DFT results

TiCdSeO6 in P312, No. 149 by DFT (LDA) -> theoretical minimum vertical band gap 1.477 eV
MoV2O8 in Cmm2, No. 35, ε_[010] = -2.25%, uniaxial by evGW0@r2SCAN -> theoretical minimum vertical band gap 3.066 eV
GaAl2As2Bi in I-4m2 by DFT-HSE06 -> theoretical minimum vertical band gap 0.989 eV
BS in R3m, No. 160 by rev-vdW-DF2 -> theoretical minimum vertical band gap 3.137 eV
GaScN2 in Cm, No. 8, ε_[010] = -1%, uniaxial by DFT-PBEsol -> theoretical minimum vertical band gap 1.873 eV
SiO2 in Cc, No. 9, under biaxial strain of +1.6% in the (010) plane, other dimensions fixed by mBEEF -> theoretical minimum vertical band gap 6.082 eV [experiment: unstrained SiO2 (P42/mnm): optical gap = 8.75 eV (single crystal, 290 K, optical absorption threshold)]
NiO2 in P63mc, No. 186, under biaxial strain of +0.75% in the (0001) plane by HSE06+D3 -> theoretical minimum vertical band gap 2.739 eV, energy relative to the unstrained structure 1.603 meV/atom, avg. in-plane stress (+ = tension) 3.448 GPa
MgAl4As4Se in R3m by DFT-r2SCAN -> theoretical minimum vertical band gap 2.206 eV
Al3Ga4P7 in R3m, No. 160, cell parameters taken from Ga4Al3As7 by HISS -> theoretical minimum vertical band gap 2.618 eV
pyrite-type PbO2 in Pa-3, No. 205 by CAM-B3LYP -> theoretical minimum vertical band gap 2.431 eV, ΔE relative to Pnnm 69.19 meV/atom
ZnAg2SiO4 in I-4, No. 82 by DFT-HSE06 -> theoretical minimum vertical band gap 2.524 eV, orientationally averaged effective hole mass (harmonic average) 2.106 mₑ
ZnLiKS2 in I-4m2, No. 119 by DFT-HSE06 -> theoretical minimum vertical band gap 3.686 eV
ZnHgSe2 in Pmc21, No. 26, cell parameters taken from HgCdSe2 by DFT-r2SCAN -> theoretical minimum vertical band gap 0.147 eV
ceria (CeO2) in Fm-3m, +0.8% uniaxial strain along [110] by DFT-HSE06 -> theoretical minimum vertical band gap 3.634 eV [experiment: unstrained CeO2 (fluorite, Fm-3m): smallest direct gap = 3.37 eV (powder, diffuse reflectance)]
half-Heusler PdYSb, under biaxial strain of -2.4% in the (001) plane by B3LYP -> theoretical minimum vertical band gap 1.685 eV
Mg2Sc2MoWO8 in C2/m by LC-ωPBE (remark: not the ground state) -> theoretical minimum vertical band gap 7.761 eV, maximum site-projected spin moment 1.906 Bohr magnetons
CsSnH in Ama2 by AM05 -> theoretical minimum vertical band gap 0.709 eV
Li3PTeSe3 in Cm, No. 8, under biaxial strain of -0.75% in the (100) plane by M08-SO -> theoretical minimum vertical band gap 4.600 eV
Sn5PbTe6 in C2/m, No. 12 by DFT (LDA) (remark: doubtful: the gap is so narrow that the bands may be crossed or inverted) -> theoretical minimum vertical band gap 0.053 eV
WMoGa2O8F2 in P-4m2, No. 115, ε_[100] = +1.6%, uniaxial by DFT-r2SCAN -> theoretical minimum vertical band gap 3.680 eV
ZnMg3O4 in Pmmm, No. 47, under biaxial strain of +2.4% in the (001) plane, other dimensions fixed by DFT-PBEsol -> theoretical minimum vertical band gap 3.097 eV
SrHOI in P63mc, No. 186, under 3 GPa pressure by DFT-r2SCAN -> theoretical minimum vertical band gap 4.413 eV
HfO2 in Pca21, -1.5% uniaxial strain along [001] by r2SCAN0 -> theoretical minimum vertical band gap 7.480 eV [experiment: unstrained HfO2 (monoclinic, P21/c): smallest direct gap = 5.61 eV (powder, 300 K, diffuse reflectance)]
Pb4SSe2Te in R3m, at 2 GPa by DFT-HSE06 -> theoretical minimum vertical band gap 0.779 eV